Bi16O56RuTi15 [P-1, no. 2]
functional: r²SCAN
calculated band gap: 0.76 eV

Fe13Tc3 [Amm2, no. 38], (010) slab
functional: r²SCAN
surface energy: 2.58 J/m2

BaPtSn3 [I4mm, no. 107]
functional: r²SCAN
energy of formation: -0.73 eV/atom

GdPdZn [P-62m, no. 189]
functional: r2SCAN+rVV10
bulk modulus: 98 GPa

In3Ir2 [P-3m1, no. 164], (11-20) slab
functional: r²SCAN
work function: 4.57 eV

B4TiV [P6/mmm, no. 191]
functional: r²SCAN
density: 4.84 g/cm³
energy above competing phases: 4 meV/atom
cohesive energy: 6.63 eV/atom
states at Fermi level: 0.31 per eV per atom

TeZr3 [I-4, no. 82], pH: 7
functional: a Pourbaix diagram (r2SCAN, with tabulated energies of ions and oxides)
driving force to decompose in water at pH 7 and 1.23 V: 8.45 eV per atom
share of its atoms other than O and H that dissolve or leave as gas at pH 7 and 1.23 V: 25 %
volume of the solids with oxygen that it turns into at pH 7 and 1.23 V, over its own: 1.2

Tl2O3 (thallic oxide) [P21/m, no. 11]
functional: r²SCAN
net moment: 0.00 μB/atom

HgMgS4Zn2 [I-42m, no. 121]
functional: HSE06
calculated least direct gap: 2.69 eV
calculated band gap with spin-orbit coupling: 2.67 eV

NTa3Zr3 [Fd-3m, no. 227]
functional: r²SCAN
volume: 18.0 Å³/atom

Mg8Hg3RhS12 [P1], (001) surface
functional: r²SCAN
surface energy: 0.48 J/m2

Ge2MgTb2 [P4/mbm, no. 127], (210) slab
functional: GGA-PBEsol
surface energy: 1.43 J/m2